Simulation summary

GFN1-xTB (tight binding) gives NiCo3Si4 (R3) a cell volume per atom of 11.7 Å³ per atom.
DFT (PBE) predicts that brookite (TiO2) ((001) biaxial strain, ε = -1.5%) has a cell volume per atom of 10.8 Å³ per atom. When unstrained TiO2 (Pbca) is measured, the volume is 10.72 Å³/atom (diffraction).
CHGNet 0.3.0 (machine-learned potential) gives CdZnLi2P2 (P-4m2) a cell volume per atom of 17.5 Å³ per atom.
DFT (PBEsol) gives ilmenite-type TaLiO3 a cell volume per atom of 11.1 Å³ per atom. When TaLiO3 (R3c) is measured, the volume is 10.56 Å³/atom (diffraction).